Simulation summary

At the PBE+U level, Gd3NbSb5 (space group P63/mcm) shows an E_form of -0.76 eV per atom.

At the GGA-PBEsol level, NdVO₃ (space group Pm3̄m) (at 1.5 GPa) shows a DOS near E_F (about ±0.2 eV) of 1.502 states/eV per atom, a spin polarization around the Fermi energy of 73.87 % and a maximum local spin moment of 3.167 Bohr magnetons.

According to rev-vdW-DF2, MoWSSe₃ (space group P3m1) (+1.5% uniaxial strain along [0001]) has a length of lattice vector a of 3.266 Å, a lattice parameter c of 13.07 Å, a ρ_calc of 7.547 g/cc, a mean distance to the closest neighbouring atom of 2.502 Å, a d_min(Se–first shell) of 2.540 Å and a maximum first-shell Se–neighbour separation r_max of 2.542 Å.

At the GGA-PBE level, Ru₃Ni (space group Cmc2₁) shows a length of lattice vector a of 8.488 Å, a lattice constant b of 5.329 Å, a lattice parameter c of 4.651 Å, a ρ_calc of 11.43 g/cc, a mean distance to the closest neighbouring atom of 2.618 Å and a d_min(Ni–first shell) of 2.621 Å.

According to SevenNet-0 (machine-learned potential), MgGaAlSe₄ (space group I4̄) has an E_form of -0.90 eV per atom.

In experiments on unstrained PtO2 (α, P-3m1), the highest zone-centre phonon is 560 cm⁻¹ (Eg, highest of Raman-active modes only, Raman scattering). At the PBE+D3(BJ) level, alpha-PtO2 (space group P-3m1) (+2.4% biaxial strain in the (0001) plane) (remark: without LO-TO splitting) shows a highest Γ-point phonon frequency of 533 cm-1.

As measured, NaNbO3 (Pm-3m) has a volume of 12.24 Å³/atom (diffraction). According to PW91, NaNbO₃ (space group Pm3̄m) has a V/N of 12.6 Å³ per atom.

According to GGA-PBEsol, ordered Mg₀.₅Zn₀.₅O (space group P3m1) has a V/N of 11.9 Å³ per atom.

According to GGA-PBE, Co₂PdNi (space group P6̄m2) has a DOS near E_F (about ±0.2 eV) of 1.086 states/eV per atom, a mean magnitude of the group velocity on the Fermi surface of 2.994 10⁵ m/s, a spin polarization around the Fermi energy of -70.72 %, a maximum local spin moment of 1.832 Bohr magnetons, an unscreened plasma energy averaged over polarisation directions of 6.012 eV and an intraband plasma energy for polarisation parallel to the basal plane of 6.377 eV.

Experimentally, unstrained AlP (F-43m) has a band gap of 2.45 eV (300 K, indirect absorption edge). According to GW (G0W0@PBE), zincblende AlP (space group F4̄3m) (+0.75% uniaxial strain along [001]) has a calculated band gap of 2.25 eV.

At the r²SCAN level, K4SbTaO6 (space group P3) (remark: without LO-TO splitting) shows a highest Γ-point phonon frequency of 805 cm-1.

According to MACE-MPA-0 (machine-learned potential), Mg2Zn2S3Se (space group P3m1) (+2.4% biaxial strain in the (10-10) plane) has a V/N of 23.3 Å³ per atom.